Simulation summary

crystal	space group	system	theory	remark	result	experiment
cubic Mg$_2$Cu$_6$B	Fm$\bar{3}$m, no. 225	-	r²SCAN	-	density 6.519 g/cm³; mean distance to the nearest neighbour 2.164 Å; lattice constant a 7.658 Å; mean distance from the Cu site to its first shell of neighbours 2.008 Å	-
Ca4RuIrRh2N4	Fmmm	-	r²SCAN	-	volume 15.8 Å³/atom	-
trigonal CaZn$_5$S$_4$Se$_2$	P3m1, no. 156	-	r²SCAN	-	hole mass (harmonic mean over directions) 0.699 m_e	-
WV3N4	Cmm2	-	HSE	-	density of states within about 0.2 eV of the Fermi level 0.186 states/eV per atom	-
orthorhombic NiCuAl	Imm2, no. 44	-	PET-OMat-S (machine-learned potential)	without LO-TO splitting	top optical phonon 302 cm-1	-
Pd3In	Pm-3m	-	TPSS	-	density of states within about 0.2 eV of the Fermi level 0.817 states/eV per atom; mean Fermi velocity 3.508 10⁵ m/s	-
Ga2AlNP2	I-4m2	+3% uniaxial strain along [001], other dimensions held	revPBE0	-	computed band gap 2.02 eV	-
tetragonal silicon disulfide	-	under biaxial strain of +1.6% in the (100) plane	SG4	-	volume 22.2 Å³/atom	unstrained SiS2 (I-42d): volume = 21.34 Å³/atom (diffraction)
ilmenite-type zinc metatitanate	R$\bar{3}$, no. 148	-	HSE	-	computed band gap 4.75 eV	band gap = 3.1 eV
tetragonal ordered In$_{0.75}$Ga$_{0.25}$Bi	P$\bar{4}$m2, no. 115	-	WC	-	computed band gap 0.00 eV	-
rhombohedral ordered Mg$_{0.75}$Zn$_{0.25}$Se	R$\bar{3}$m, no. 166	-	r²SCAN	-	hole mass (harmonic mean over directions) 0.611 m_e	-
tetragonal BaLaIr$_2$Ge$_2$	P4mm, no. 99	-	PET-OMAD-S (machine-learned potential)	without LO-TO splitting	top optical phonon 226 cm-1	-
hexagonal ordered RbGaSi0.5Ge0.5	P-6m2, No. 187	biaxially strained by +2% in the (0001) plane	B1WC	-	computed band gap 0.69 eV	-
ZrRuFeSn	F-43m	-	HSE	-	energy of formation -0.34 eV/atom	-
Zr2N2S	P-3m1	-0.8% uniaxial strain along [0001]	GGA-PBEsol	-	volume 14.2 Å³/atom	unstrained Zr2N2S (P-3m1): volume = 14.43 Å³/atom (diffraction)
InAlSe2	I4/mcm	-	PET-OMAD-S (machine-learned potential)	-	elastic constant C44 21.48 GPa; highest zone-centre vibration of the computed cell 421.6 cm⁻¹; Poisson's ratio (Hill average) 0.201; longitudinal speed of sound in a polycrystal 3.484 km/s; transverse speed of sound in a polycrystal 2.130 km/s; elastic Debye temperature 240.3 K	-
monoclinic Ag$_3$GaP$_2$O$_8$	C2/m, no. 12	-	r²SCAN	-	energy of formation -1.68 eV/atom	-
tetragonal CaNiC	P4$_2$/mmc, no. 131	-	PET-OMat-S (machine-learned potential)	-	volume 16.0 Å³/atom	-
Mg4Mn4SnSi2Ge	I4mm	-	GGA-PBEsol	-	net moment 0.64 μB/atom	-
monoclinic Ag$_3$BiS$_4$	C2/m, no. 12	-	TASK	-	density of states within about 0.2 eV of the Fermi level 0.359 states/eV per atom	-
trigonal SnPbSi	P$\bar{3}$m1, no. 164	-	SCAN+rVV10	-	energy of formation 0.31 eV/atom	-
trigonal ordered Cs$_{0.5}$Na$_{0.5}$AgSe	P$\bar{3}$m1, no. 164	-	HSE	-	computed band gap 1.07 eV	-
tetragonal Mg$_2$YPt$_2$	I4/mmm, no. 139	-	HSE	-	lowest optical phonon at the zone centre (negative if imaginary) 82.98 cm⁻¹	-
tetragonal NiAg$_4$	I4/m, no. 87	-	r²SCAN	-	density of states within about 0.4 eV of the Fermi level 0.563 states/eV per atom; highest zone-centre vibration of the computed cell 183.1 cm⁻¹	-